DFT results

Calculations on Fe5Te4 in P4mm, tetragonal with r2SCAN yield a cell volume per atom of 22.8 Å3/atom.

Calculations on VCrCo2 in Fm-3m with r2SCAN yield a cell volume per atom of 11.8 Å3/atom.

With r²SCAN+U, we obtain for MgNiP2O7 in C2 a cell volume per atom of 10.6 Å3/atom.

Calculations on Mg3HgB6O13 in Cmm2 with r2SCAN yield a cell volume per atom of 9.4 Å3/atom.

Calculations on Zr2GeO6 in P2/c with r2SCAN yield a cell volume per atom of 10.8 Å3/atom.

With r2SCAN, we obtain for Nd2CuInS5 in Pnma a cell volume per atom of 20.9 Å3/atom.

With r²SCAN+rVV10, we obtain for Bi2O2SeCl in P4/nmm a cell volume per atom of 19.3 Å3/atom.

With r2SCAN, we obtain for SrSc34O3N32 in I4/m, tetragonal a cell volume per atom of 11.5 Å3/atom.

With r2SCAN, we obtain for Zn7Ge(SH)12Cl4 in C2, monoclinic a cell volume per atom of 18.9 Å3/atom.

Calculations on Tl2Ag7Zn16Al7Te32 in Cm with HSEsol yield a cell volume per atom of 29.3 Å3/atom.

When Cs3SiF7 (P4/mbm) is measured, the volume is 19.35 Å³/atom (diffraction). With r2SCAN, we obtain for Cs3SiF7 in P4/mbm, tetragonal a cell volume per atom of 19.1 Å3/atom.

Calculations on Mg2ScO2(BO3) in P2/m with r2SCAN yield a cell volume per atom of 10.0 Å3/atom.

In the lab, LiAlO2 (P41212) shows a volume of 10.52 Å³/atom (diffraction). With r2SCAN, we obtain for LiAlO2 in Pmmn, orthorhombic a cell volume per atom of 8.0 Å3/atom.

Calculations on Mg2RhAuSb2 in I-42d, tetragonal with r²SCAN+rVV10 yield a cell volume per atom of 20.9 Å3/atom.

Measurements on LaNbO4 (C2/c) find a volume of 13.85 Å³/atom (diffraction). With HSE06, we obtain for scheelite LaNbO4 a cell volume per atom of 14.1 Å3/atom.

With HSEsol, we obtain for Ag15HgCd8Ge7BSe32 in P1, triclinic a cell volume per atom of 25.4 Å3/atom.

With r²SCAN+rVV10, we obtain for Ni2Cu4InSb in P-4m2, tetragonal a cell volume per atom of 13.3 Å3/atom.

Calculations on NbRh4Ga3 in Pmmm, orthorhombic with r2SCAN yield a cell volume per atom of 14.2 Å3/atom.

With r²SCANh, we obtain for Cd16InGe8Si8P31 in P1 a cell volume per atom of 22.0 Å3/atom.

With r2SCAN, we obtain for Rb2Zn2HfS5 in Cmcm a cell volume per atom of 24.9 Å3/atom.

Calculations on Sr2NiSi2 in P21/m, monoclinic with r2SCAN yield a cell volume per atom of 25.6 Å3/atom.

With r2SCAN, we obtain for NiSn6O8 in Fm-3m, cubic a cell volume per atom of 15.1 Å3/atom.

When YSe (Fm-3m) is measured, the volume is 23.19 Å³/atom (diffraction). Calculations on YSe in R3m, rhombohedral with r2SCAN yield a cell volume per atom of 24.2 Å3/atom.

With r²SCAN+D4, we obtain for SiSbH in P-3m1, trigonal a cell volume per atom of 23.1 Å3/atom.